Computed values

* orthorhombic NiAgCuIn (Pmmm, no. 47): SevenNet-0 (machine-learned potential) heat of formation 0.02 eV per atom
* tetragonal Cs2AuInBr6 (I4/mmm, no. 139): r2SCAN meta-GGA (remark: doubtful: it includes the strain energy of another functional's geometry) heat of formation -1.38 eV per atom
* tetragonal ordered PbHf0.5Ti0.5O3 (P4/mmm, no. 123): DFT (PBEsol) heat of formation -2.44 eV per atom
* trigonal SnTa2CGe2 (P3m1, no. 156): rev-vdW-DF2 heat of formation 0.34 eV per atom
* cubic LiAg2Cd (Fm-3m, no. 225): r2SCAN meta-GGA heat of formation -0.16 eV per atom
* HfGeSn2O8 (Pmm2): r2SCAN meta-GGA (remark: doubtful: it includes the strain energy of another functional's geometry) heat of formation -2.09 eV per atom
* monoclinic MoV3Se8 (C2/m, no. 12): r2SCAN meta-GGA heat of formation -0.71 eV per atom
* rhombohedral GaP (gallium phosphide) (R-3m, no. 166): r2SCAN meta-GGA heat of formation -0.37 eV per atom; vs measured: GaP (F-43m): formation enthalpy = -103.2 kJ/mol, or -0.5348 eV/atom (298 K, tin solution calorimetry)
* Sn2SeS3 (R-3m): r²SCAN+rVV10 (remark: doubtful: it includes the strain energy of another functional's geometry) heat of formation -0.54 eV per atom
* tetragonal Sr2SnPbO6 (I4/m, no. 87): r2SCAN meta-GGA (remark: doubtful: it includes the strain energy of another functional's geometry) heat of formation -2.24 eV per atom
* rhombohedral SnZnTe2 (R-3m, no. 166): PBEsol+D3(BJ) (remark: doubtful: it includes the strain energy of another functional's geometry) heat of formation -0.22 eV per atom
* tetragonal MnNiCoPd (P4mm, no. 99): r2SCAN meta-GGA (remark: doubtful: it includes the strain energy of another functional's geometry) heat of formation -0.11 eV per atom
* monoclinic Sb2SeTe2 (C2/m, no. 12): PBE+D3(BJ)+SOC (remark: doubtful: it includes the strain energy of another functional's geometry) heat of formation -0.15 eV per atom
* monoclinic InAlS3 (Cm, no. 8): WC (remark: doubtful: it includes the strain energy of another functional's geometry) heat of formation -0.80 eV per atom
* trigonal WSSe (P-3m1, no. 164): MS2 (remark: doubtful: it includes the strain energy of another functional's geometry) heat of formation -0.69 eV per atom
* Na3SbO3 (I-43m): SevenNet-l3i5 (machine-learned potential) heat of formation -1.57 eV per atom
* orthorhombic HfNb5N6 (Cmmm, no. 65): PET-OMAD-S (machine-learned potential) heat of formation -1.32 eV per atom
* Ge2STe (P4/mmm): r2SCAN meta-GGA (remark: doubtful: it includes the strain energy of another functional's geometry) heat of formation 0.01 eV per atom
* orthorhombic ordered W0.5Mo0.5 (Cmmm, no. 65): r2SCAN meta-GGA (remark: doubtful: it includes the strain energy of another functional's geometry) heat of formation 0.01 eV per atom
* tetragonal KLaHf2O6 (P4/mmm, no. 123): DFT-LDA (remark: doubtful: it includes the strain energy of another functional's geometry) heat of formation -3.60 eV per atom
* monoclinic CO2 (carbon dioxide) (C2/c, no. 15): MACE-MPA-0 (machine-learned potential) heat of formation -0.94 eV per atom
* FeB (Pnma), spins ferromagnetic: DFT (PBEsol) heat of formation -0.45 eV per atom; vs measured: FeB (orthorhombic, Pnma): formation enthalpy = -71.1 kJ/mol (298.15 K)
* trigonal YAlBN3 (P3m1, no. 156): r²SCAN+rVV10 heat of formation -0.87 eV per atom
* orthorhombic Ba2ScTaO6 (Pmm2, no. 25): DFT (PBE) heat of formation -3.11 eV per atom
* Bi2MnAlO6 (Amm2): DFT (PBE) (remark: doubtful: it includes the strain energy of another functional's geometry) heat of formation -1.70 eV per atom
* hexagonal TiTaSi2 (P-6m2, no. 187): DFT (PBEsol) heat of formation -0.46 eV per atom
* tetragonal LiHg2Si2 (P4/mbm, no. 127): r2SCAN meta-GGA heat of formation 0.27 eV per atom
* tetragonal Ta2Ga3 (P4/m, no. 83): DFT (PBE) heat of formation -0.14 eV per atom
* monoclinic MgP2TiTe6 (C2, no. 5): r²SCAN+D3(BJ) (remark: not the ground state; doubtful: it includes the strain energy of another functional's geometry) heat of formation -0.34 eV per atom
* Au2Ag (P63/mmc): DFT (PBEsol) heat of formation 0.04 eV per atom
* MnCoAs (P4/nmm): r2SCAN meta-GGA (remark: doubtful: it includes the strain energy of another functional's geometry) heat of formation -0.25 eV per atom
* K2NiF4-type Ba2RuO4 (I4/mmm): DFT (PBEsol) (remark: doubtful) heat of formation -2.19 eV per atom